First-principles data

We ran hybrid DFT (HSE06) on orthorhombic lanthanum fluoroselenide (LaSeF) [Cmcm, No. 63] and found that its theoretical bandgap is 3.54 eV. Experimentally, LaSeF (P4/nmm) has a band gap of 2.2 eV.
We ran DFT (PBEsol) on BaSb2Al2O7 [R32] (-2.4% uniaxial strain along [11-20]) (remark: without LO-TO splitting) and found that its highest phonon wavenumber at q = 0 (without LO–TO splitting) is 967 cm⁻¹.
We ran hybrid DFT (HSE06) on tetragonal calcium nickel zinc silicide CaNiZnSi$_{2}$ [I$\bar{4}$m2, No. 119] (remark: without LO-TO splitting) and found that its highest phonon wavenumber at q = 0 (without LO–TO splitting) is 414 cm⁻¹.
We ran DFT (PBEsol) on tetragonal AgCuHgSe$_{4}$Si [I$\bar{4}$, No. 82] and found that its lowest q = 0 optical phonon frequency ν$_{opt}$ (minus sign if imaginary) is 24.74 cm⁻¹, its average lattice thermal conductivity at 300 K is 0.881 W/(m·K), its c-axis lattice thermal conductivity at 300 K is 0.760 W/(m·K) and its mean κ$_{lat}$ of the monoisotopic crystal at T = 300 K is 0.886 W/(m·K).
When tetragonal hafnium nickel boride HfNi$_{2}$B$_{2}$ [I4/mmm, No. 139] is calculated with SevenNet-l3i5 (machine-learned potential), the modulus of rigidity (Hill average) is 99.57 GPa, the VRH Young's modulus is 257.3 GPa, the elastic stiffness c11 is 339.4 GPa, the elastic stiffness c12 is 171.8 GPa, the elastic stiffness c13 is 142.3 GPa and the elastic stiffness c33 is 280.3 GPa.
When cubic MoV$_{2}$ intermetallic [Fd$\bar{3}$m, No. 227] is calculated with DFT (LDA), the DOS near E$_{F}$ (about ±0.2 eV) is 0.630 states/eV per atom.
We ran vdW-DF-C09 on MgZrN2 [R-3m] (at 10 GPa) and found that its volume per atom is 10.9 Å³/atom.
We ran hybrid DFT (HSE06) on tetragonal BaCl$_{4}$F$_{4}$Sr$_{3}$ [I4mm, No. 107] and found that its theoretical smallest direct gap is 5.637 eV, its elastic stiffness c11 is 94.37 GPa, its elastic stiffness c12 is 21.12 GPa, its elastic stiffness c13 is 24.25 GPa, its elastic stiffness c33 is 77.38 GPa and its elastic stiffness c44 is 14.09 GPa.
When cubic hafnium ruthenium nitride HfRu$_{3}$N$_{4}$ [Pm$\bar{3}$m, No. 221] is calculated with SOGGA, the total magnetic moment per atom is 0.29 μ_B/atom.
We ran MACE-MPA-0 (machine-learned potential) on monoclinic As$_{3}$Ga$_{5}$In$_{2}$N$_{4}$ [Cm, No. 8] and found that its lowest q = 0 optical phonon frequency ν$_{opt}$ (minus sign if imaginary) is 56.19 cm⁻¹.
When orthorhombic CaCs$_{2}$STe [Ima2, No. 46] is calculated with DFT (LDA), the hole effective mass (harmonic mean over directions) is 0.904 mₑ.
We ran SevenNet-0 (machine-learned potential) on orthorhombic copper bismuth zirconium sulfide CuBiZrS$_{4}$ [Imma, No. 74] (pressure: 1 GPa) and found that its volume per atom is 22.2 Å³/atom.
When CuAu-ordered AlGaN$_{2}$ (pressure: 3 GPa) is calculated with TASK, the theoretical smallest direct gap is 4.227 eV.
We ran DFT (LDA) on LiNbOsPb [F-43m] and found that its formation energy per atom is -0.03 eV atom⁻¹.
We ran DFT (PBEsol) on tetragonal magnesium silver lead selenide MgAg$_{2}$PbSe$_{4}$ [I$\bar{4}$2m, No. 121] and found that its lowest q = 0 optical phonon frequency ν$_{opt}$ (minus sign if imaginary) is 28.88 cm⁻¹.
When NaHg2GaTe4 [I-42m] is calculated with HLE17, the average electron effective mass is 0.09 mₑ.
When orthorhombic C$_{6}$GeSi$_{5}$ [C222, No. 21] is calculated with GFN1-xTB (tight binding), the theoretical smallest direct gap is 2.088 eV.
We ran DFT (r2SCAN) on rhombohedral BaAg$_{2}$Sn intermetallic [R$\bar{3}$m, No. 166] and found that its volume per atom is 28.6 Å³/atom.
When orthorhombic indium gallium arsenide InGa$_{3}$As$_{4}$ [Pmm2, No. 25] is calculated with DFT (r2SCAN), the ρ$_{calc}$ is 5.374 g/cm³, the mean nearest-neighbour distance is 2.476 Å, the lattice parameter along the a axis is 4.080 Å, the b lattice parameter is 8.180 Å, the length of lattice vector c is 5.774 Å and the average of the 4 shortest interatomic distances from the As site is 2.503 Å.
We ran DFT (r2SCAN) on rhombohedral gallium lutetium aluminum sulfide Ga$_{2}$LuAlS$_{6}$ [R3, No. 146] (remark: without LO-TO splitting) and found that its highest phonon wavenumber at q = 0 (without LO–TO splitting) is 366 cm⁻¹.
When tetragonal carborundum (SiC) [P4$_{2}$/mnm, No. 136] (uniaxially strained by -3% along [100]) is calculated with r2SCAN+D4, the volume per atom is 10.5 Å³/atom. Experimentally, unstrained SiC (R3m) has a volume of 10.36 Å³/atom (diffraction).
When orthorhombic Eu$_{4}$SSe$_{2}$Te [Cmmm, No. 65] is calculated with DFT (PBEsol), the formation energy per atom is -2.02 eV atom⁻¹.
When CaSn5Te6 [C2/m] is calculated with DFT (r2SCAN), the lowest q = 0 optical phonon frequency ν$_{opt}$ (minus sign if imaginary) is -27.46 cm⁻¹.
When tetragonal LaAuGa$_{6}$ intermetallic [P4/mmm, No. 123] ((100) in-plane biaxial strain of +2%) is calculated with r2SCAN+rVV10, the DOS near E$_{F}$ (about ±0.2 eV) is 0.243 states/eV per atom.
We ran DFT (r2SCAN) on trigonal BCIn$_{2}$Zr$_{4}$ [P$\bar{3}$m1, No. 164] and found that its formation energy per atom is -0.69 eV atom⁻¹.
We ran DFT (PBEsol) on hexagonal zirconium copper phosphide Zr$_{6}$CuP$_{2}$ [P$\bar{6}$2m, No. 189] (remark: without LO-TO splitting) and found that its highest phonon wavenumber at q = 0 (without LO–TO splitting) is 309 cm⁻¹.
When orthorhombic lanthanum zinc aluminum silicide LaZnAl$_{2}$Si [Fmm2, No. 42] is calculated with DFT (PBEsol), the DOS near E$_{F}$ (about ±0.4 eV) is 0.452 states/eV per atom.
When ZnSiPSb [Cc] (-0.75% biaxial strain in the (001) plane) is calculated with DFT (r2SCAN), the longest Si bond length in the first coordination shell is 2.569 Å and the ε$_{zz}$ (z normal to the (001) plane) is 0.697 %.
We ran PBEsol+DMFT on rhombohedral copper chromium diselenide (CuCrSe$_{2}$) [R3m, No. 160] and found that its theoretical bandgap is 0.27 eV.
We ran hybrid DFT (HSE06) on rhombohedral CdPb$_{3}$S$_{2}$Se$_{2}$ [R3m, No. 160] (uniaxially strained by -3% along [11$\bar{2}$0]) and found that its avg. transverse strain ε$_{T}$ is 2.224 %.
When NbOBr2 [C2] is calculated with SevenNet-l3i5+D3(BJ) (machine-learned potential), the formation energy per atom is -1.65 eV atom⁻¹.
We ran hybrid DFT (HSE06) on orthorhombic strontium calcium beryllium phosphide SrCaBeP$_{2}$ [Cmc2$_{1}$, No. 36] and found that its theoretical bandgap is 1.46 eV.